Calculations on C₈H₄N₂S₂ (P2₁/c, No. 14) with HSE06 yield a theoretical direct band gap of 3.73 eV and a theoretical fundamental gap including spin–orbit effects of 3.72 eV.
With HSE06, we obtain for Pm(CN₂)Cl (P2₁/m, No. 11) (remark: 4f levels left out) a theoretical direct band gap of 4.91 eV.
Calculations on K₂Hg₃Ge₂Se₈ (Aea2, No. 41) with HSE06 yield a theoretical direct band gap of 2.12 eV, a theoretical fundamental gap including spin–orbit effects of 1.63 eV and a theoretical lowest direct energy gap with spin–orbit effects of 2.10 eV.
Calculations on Ba2CuTeS5 (Cmc21) with HSE06 yield a theoretical direct band gap of 1.16 eV and a theoretical fundamental gap including spin–orbit effects of 1.08 eV.
Calculations on RbAgTeCl₆ (P312, No. 149) with HSE06 yield a theoretical direct band gap of 3.73 eV, a theoretical fundamental gap including spin–orbit effects of 3.33 eV and a theoretical lowest direct energy gap with spin–orbit effects of 3.34 eV.
With r2SCAN, we obtain for Mg2PSe (R3m) a theoretical direct band gap of 0.84 eV.
With HSE06, we obtain for Hf₂ON₂ (P1, No. 1) a theoretical direct band gap of 3.22 eV, a theoretical fundamental gap including spin–orbit effects of 3.05 eV and a theoretical lowest direct energy gap with spin–orbit effects of 3.20 eV.
With HSE06, we obtain for Ca₂(O₂)Cl₂ (C2/m, No. 12) a theoretical direct band gap of 5.26 eV and a theoretical fundamental gap including spin–orbit effects of 5.03 eV.
With HSE06, we obtain for RaLa₂ZnS₅ (I4/mcm, No. 140) a theoretical direct band gap of 2.36 eV, a theoretical fundamental gap including spin–orbit effects of 2.28 eV and a theoretical lowest direct energy gap with spin–orbit effects of 2.37 eV.
Calculations on ZnGa4As4S (R3m) with HSE06 yield a theoretical direct band gap of 1.43 eV, a theoretical fundamental gap including spin–orbit effects of 1.31 eV and a theoretical lowest direct energy gap with spin–orbit effects of 1.31 eV.
Calculations on RbAgSe₄ (P2₁2₁2₁, No. 19) with HSE06 yield a theoretical direct band gap of 1.95 eV and a theoretical fundamental gap including spin–orbit effects of 1.92 eV. Measurements on RbAgSe4 (P212121) find a band gap of 1.58 eV (optical diffuse reflectance).
With HSE06, we obtain for ScCl5 (P2/m) a theoretical direct band gap of 3.82 eV and a theoretical fundamental gap including spin–orbit effects of 3.73 eV.
With HSE06, we obtain for CsPaOS₂ (P2₁/m, No. 11) a theoretical direct band gap of 3.46 eV, a theoretical fundamental gap including spin–orbit effects of 3.38 eV and a theoretical lowest direct energy gap with spin–orbit effects of 3.43 eV.
Calculations on C₁₆H₁₅Cl₂NO₂S (P1̄, No. 2) with HSE06 yield a theoretical direct band gap of 4.77 eV and a theoretical fundamental gap including spin–orbit effects of 4.74 eV.
With HSE06, we obtain for Li₃Y₃PaS₈ (R3̄m, No. 166) a theoretical direct band gap of 1.48 eV.
With r2SCAN, we obtain for NaErSi2O6 (C2/c) (remark: 4f levels left out) a theoretical direct band gap of 5.72 eV.